GGA-PBE run on bcc Fe (Im-3m), Li substituting for Fe, 3.12% Li finished: a = 2.831 Å, mean distance between the dopant and its 8 nearest neighbours = 2.457 Å, ΔV/V (per-atom volumes) = -0.152 %
LDA run on Sr2HfRuO6 (I4/m), F substituting for O (6-fold site), 4.17% F finished: a = 5.565 Å, c-axis lattice parameter = 8.005 Å, mean distance between the dopant and its 2 nearest neighbours = 2.091 Å, ΔV/V (per-atom volumes) = 0.555 %
r²SCAN run on hexagonal Ta2W3CN4 (P-6m2, No. 187), oxygen atom occupying a nitrogen lattice site (next to 6 W), 25% O doping finished: a = 2.894 Å, c-axis lattice parameter = 16.52 Å, mean distance between the dopant and its 6 nearest neighbours = 2.419 Å, ΔV/V (per-atom volumes) = 12.90 %
PBE+D3(BJ) run on TaAsCl (P-6m2) finished: a = 3.087 Å, c-axis lattice parameter = 14.07 Å
GGA-PBEsol run on monoclinic ordered GaAs0.4Sb0.6 (Cm, No. 8) finished: a = 7.294 Å, lattice parameter b = 4.214 Å, c-axis lattice parameter = 17.33 Å
r²SCAN run on trigonal ordered Ge1.5Si1.5C (P3m1, No. 156), antimony atom occupying a germanium lattice site (next to 1 Ge and 3 Si), site fraction 1/12 finished: a = 3.572 Å, c-axis lattice parameter = 11.92 Å, mean distance between the dopant and its 4 nearest neighbours = 2.492 Å, ΔV/V (per-atom volumes) = 2.236 %
r²SCAN run on half-Heusler ScPdSb, titanium atom occupying a scandium lattice site, site fraction 1/8 finished: a = 6.323 Å, mean distance between the dopant and its 4 nearest neighbours = 2.685 Å, ΔV/V (per-atom volumes) = -0.883 %
GGA-PBEsol run on monoclinic Lu2TaNbO8 (P2, No. 3) finished: a = 5.052 Å, lattice parameter b = 5.357 Å, c-axis lattice parameter = 5.230 Å
GGA-PBEsol run on monoclinic ScGa2Al3N6 (Cm, No. 8) finished: a = 11.65 Å, lattice parameter b = 3.195 Å, c-axis lattice parameter = 7.540 Å
r²SCAN run on demicheleite-(I) (BiSI) (Pnma, No. 62) finished: a = 8.773 Å, lattice parameter b = 4.197 Å, c-axis lattice parameter = 10.68 Å, ρ_calc = 6.213 g/cm3, average distance from each atom to its closest neighbor = 2.796 Å, minimum interatomic distance = 2.588 Å; vs lab value: a = 8.46, b = 4.14, c = 10.15 Å (diffraction, on the paper's own axes), density = 6.87 g/cm³ (298 K, X-ray)
GGA-PBEsol run on half-Heusler MgCuBi finished: a = 6.335 Å; vs lab value: a = 6.256 Å (cubic fluorite-like)
r²SCAN run on tetragonal SrCu2As2 (I4/mmm, No. 139) finished: a = 4.188 Å, c-axis lattice parameter = 10.84 Å, ρ_calc = 6.370 g/cm3, average distance from each atom to its closest neighbor = 2.628 Å, minimum interatomic distance = 2.466 Å; vs lab value: a = 4.272, c = 10.2 Å (ThCr2Si2-type tetragonal, 300 K, powder XRD)
GGA-PBE run on rhombohedral HfSiC2 (R3m, No. 160), antimony atom occupying a silicon lattice site, (0001) biaxial strain ε∥ = +2.25% (ordered-cell indexing), 1 of 7 sublattice sites finished: a = 3.384 Å, c-axis lattice parameter = 16.86 Å, mean distance between the dopant and its 4 nearest neighbours = 2.233 Å, ΔV/V (per-atom volumes) = 1.594 %
GGA-PBE run on rhombohedral ordered In0.5Al0.5Sb (R3m, No. 160), silicon atom occupying an aluminum lattice site, 14.3% Si doping finished: a = 4.555 Å, c-axis lattice parameter = 22.33 Å, mean distance between the dopant and its 4 nearest neighbours = 2.700 Å, ΔV/V (per-atom volumes) = 0.667 %
GGA-PBE run on HfZrS4, sheet finished: a = 3.666 Å, lattice parameter b = 6.350 Å, average distance from each atom to its closest neighbor = 2.559 Å, height difference Δz between the highest and lowest atoms = 2.898 Å, average distance d_avg from S to the 3 nearest atoms = 2.564 Å
GGA-PBE run on rhombohedral NaCrSe2 (R-3m, No. 166) finished: a = 3.777 Å, c-axis lattice parameter = 20.48 Å; vs lab value: a = 3.729 Å (α-NaFeO2 type, hexagonal axes)
r²SCAN run on O3-KCrS2, strontium atom occupying a potassium lattice site, 25% Sr doping finished: a = 3.733 Å, c-axis lattice parameter = 20.48 Å, mean distance between the dopant and its 6 nearest neighbours = 2.992 Å, ΔV/V (per-atom volumes) = 0.877 %
GGA-PBEsol run on Heusler Co2FeSi finished: a = 5.547 Å; vs lab value: a = 5.64 Å (298 K)
GGA-PBEsol run on hexagonal LaRu3Si2 (P6/mmm, No. 191) finished: a = 5.634 Å, c-axis lattice parameter = 3.565 Å; vs lab value: a = 5.676, c = 3.558 Å (powder XRD at room temperature)
r²SCAN run on tetragonal VRuN (I-4m2, No. 119), oxygen atom occupying a nitrogen lattice site (next to 2 Ru and 4 V), site fraction 1/10 finished: a = 4.025 Å, c-axis lattice parameter = 8.051 Å, mean distance between the dopant and its 6 nearest neighbours = 2.135 Å, ΔV/V (per-atom volumes) = 0.305 %
GGA-PBEsol run on SrCaSi (Pnma) finished: a = 7.979 Å, lattice parameter b = 4.891 Å, c-axis lattice parameter = 9.016 Å; vs lab value: a = 8.108, b = 4.944, c = 9.17 Å (single crystal, single-crystal X-ray diffraction, on the paper's own axes)
GGA-PBE run on tetragonal TiNbRu2 (P4/mmm, No. 123) finished: a = 3.090 Å, c-axis lattice parameter = 6.381 Å, ρ_calc = 9.345 g/cm3, average distance from each atom to its closest neighbor = 2.681 Å, minimum interatomic distance = 2.656 Å
PBE+D3(BJ) run on hexagonal WNbS2Se2 (P-6m2, No. 187) finished: a = 3.272 Å, c-axis lattice parameter = 12.39 Å
r²SCAN run on orthorhombic TaWN2 (Pmm2, No. 25), oxygen atom occupying a nitrogen lattice site (next to 4 Ta and 2 W), 25% O doping finished: a = 2.936 Å, lattice parameter b = 2.881 Å, c-axis lattice parameter = 5.080 Å, mean distance between the dopant and its 6 nearest neighbours = 2.276 Å, ΔV/V (per-atom volumes) = 2.098 %